formula, symmetry, system, method, remark, result, lab value
B2 RhGa, -, -, r2SCAN+rVV10, -, binding energy per atom relative to free atoms 5.17 eV atom⁻¹, -
scheelite LiGdF4, -, -, revPBE, -, compression modulus 67 GPa, bulk modulus 76 GPa (Birch-Murnaghan fit)
Gd(NO3)(OH)2, "P2_1, No. 4", -, r2SCAN+rVV10, -, Gd spin magnetic moment m_s 6.89 μ_B, -
FeB-type LaSi, -, -, r2SCAN, -, volume per atom 26 Å³ per atom, volume 25.16 Å³/atom (diffraction)
BaMn2As2, "I4/mmm, No. 139", -, HSEsol, -, Debye characteristic temperature 270 K, "Debye temperature 246 K (tetragonal ThCr2Si2-type, calorimetric, low-temperature heat capacity)"
wadeite-type K2Si4O9, -, -, MS2, -, volume per atom 12 Å³ per atom, volume 12.00 Å³/atom (diffraction)
K3B6O10Cl, "R3m, No. 160", -, revTPSS, -, enthalpy of formation -2.4 eV atom⁻¹, -
rhombohedral Bi, -, -, r2SCANh, -, elastic tensor component C33 25.0 GPa; elastic tensor component C44 13.0 GPa; elastic tensor component C66 24.4 GPa, "C33 37 GPa (trigonal, single crystal, 298 K), C44 11.3 GPa (single crystal, 293 K, ultrasonic), C66 19.4 GPa (single crystal, 301 K)"
hematite (Fe2O3), -, -, PBE, -, volume per atom 10 Å³ per atom, volume 10.06 Å³/atom (diffraction)
chalcopyrite ZnSnAs2, I-42d, -, PBEsol, -, enthalpy of formation -0.1 eV atom⁻¹, formation enthalpy -58.6 kJ/mol
perovskite KCoF3, "Pm-3m, No. 221", -, optB86b-vdW, in its own antiferromagnetic order, net magnetization 0.0 μB/atom, -
KSi2P3, C2/c, -, HSEsol, -, calculated lowest direct bandgap 1.70 eV, -
zincblende GaAs, "F-43m, No. 216", -, PBEsol, -, enthalpy of formation -0.3 eV atom⁻¹, formation enthalpy -74 kJ/mol (zincblende)
rocksalt ZrC, -, -, PBEsol, -, compression modulus 237 GPa, "bulk modulus 223 GPa (rock salt, single crystal, from measured single-crystal elastic constants)"
β-brass (CuZn), Pm-3m, -, HSEsol, -, lattice parameter along the a axis 2.921 angstrom, "a = 2.95 Å (β' (β-brass), CsCl type, 298 K)"
FeGe(OH)6, "P1, No. 1", -, revPBE+D3, "D3 may have made this false; in the model cell's axes, which needn't be the real crystal's", elastic tensor component C11 164 GPa; elastic tensor component C12 37.8 GPa; elastic tensor component C13 39.8 GPa; elastic tensor component C33 176 GPa; elastic tensor component C44 37.5 GPa; elastic tensor component C66 41.3 GPa, -
melilite-type Ca2MgSi2O7, -, -, RPBE, -, optical dielectric constant 2.84, -
NaCl-type NaBr, -, -, r2SCAN+D3, -, static ε_r 6, static permittivity 6.28
monoclinic NaSbS2, C2/c, on the r2SCAN structure, G0W0 from r2SCAN, -, calculated lowest direct bandgap 1.99 eV, "NaSbS2 (alloy, Fm-3m): smallest direct gap 2.0 eV (film, optical absorption)"
KFeO2, "Pbca, No. 61", -, PBE, -, lattice parameter along the a axis 5.669 angstrom; b 11.339 angstrom; lattice constant c 15.963 angstrom, "a = 5.6, b = 11.26, c = 15.941 Å (320 K, neutron powder diffraction, on the paper's own axes)"
UB2, P6/mmm, -, "HSE06, corrected for spin-orbit coupling", -, enthalpy of formation -0.7 eV atom⁻¹, formation enthalpy -161.6 kJ/mol (298 K)
cubic CsSnCl3, Pm-3m, on the r2SCAN+rVV10 structure, LC-ωPBE, -, calculated lowest direct bandgap 5.16 eV, "band gap 2.83 eV (cubic perovskite, powder, 300 K, UV-visible diffuse reflectance)"
Ti5Si3, P63/mcm, -, r2SCANh, -, lattice parameter along the a axis 7.424 angstrom; lattice constant c 5.097 angstrom, a = 7.465 Å (hexagonal)
orthorhombic SnSe, "Pnma, No. 62", -, r2SCAN0, -, volume per atom 28 Å³ per atom, SnSe (Fm-3m): volume 27.27 Å³/atom (diffraction)